Simulation summary

When TlAlF4 (P4/mmm) is measured, the volume is 14.23 Å³/atom (diffraction). When TlAlF₄ in P4/mmm is calculated with PBEsol, the cell volume per atom is 14.0 A^3/atom.

When ordered Ba₀.₅Ca₀.₅TiO₃ in P4/mmm is calculated with r2SCAN, the cell volume per atom is 12.1 A^3/atom.

We ran rev-vdW-DF2 on Cs2PdPt2Se4 in Fmmm and found that its cell volume per atom is 29.3 A^3/atom.

In the lab, KMgSb (P4/nmm) shows a volume of 31.65 Å³/atom (diffraction). We ran MACE-MPA-0 (machine-learned potential) on KMgSb in P63mc and found that its cell volume per atom is 40.9 A^3/atom.

We ran PBE on Fe₂CoPd in P4/mmm and found that its cell volume per atom is 12.7 A^3/atom.

When In₃GaSc₂N₆ in Cm is calculated with r2SCAN, the cell volume per atom is 14.5 A^3/atom.

When BeZn₂S₂Te in Imm2 is calculated with r2SCAN, the cell volume per atom is 20.5 A^3/atom.

When Ba3MgZn2B3O9F3 in R3 is calculated with LDA+U, the cell volume per atom is 12.8 A^3/atom.